Compound & Symmetry & Method & Volume [Å³/atom] & experiment \\
\hline
double perovskite Ba2CaMoO6 & - & HSE06 & 14.7 & volume = 14.71 Å³/atom (diffraction) \\
Cs2LiCrCl6 (cesium lithium chromium chloride) & Fm-3m & r²SCAN+rVV10 & 25.1 & - \\
sodium bismuth titanate & I4mm & r2SCAN & 12.6 & - \\
Ra2LaTaO6 (radium lanthanum tantalum oxide) & C2/m & r2SCAN & 16.8 & - \\
Rh2UO6 & P-31m & r2SCAN & 11.7 & - \\
Rb2Be2O3 & Immm & r²SCAN+rVV10 & 19.0 & - \\
RhIrO4 & P2/c & r2SCAN & 10.4 & - \\
rock-salt LiCl & Fm-3m & HSE06 & 16.7 & volume = 17.00 Å³/atom (diffraction) \\
In7N5 (indium nitride) & P3m1 & r²SCAN+rVV10 & 17.5 & - \\
HoCuSnCl6 (holmium copper tin chloride) & R3 & PBEsol & 26.9 & - \\
Sr4H4I3Br & P4mm & r²SCAN+rVV10 & 24.7 & - \\
mercuric chloride & Pnma & r2SCAN & 28.2 & volume = 27.37 Å³/atom (diffraction) \\
HfZnAs2 & P3m1 & r²SCAN+rVV10 & 21.2 & - \\
Mg2AlB6 & P6/mmm & r2SCAN & 9.1 & - \\
LiTlSe2 (lithium thallium selenide) & I-4m2 & r²SCAN+rVV10 & 24.8 & - \\
ZrCuSnSb & P4/nmm & PBE & 20.6 & - \\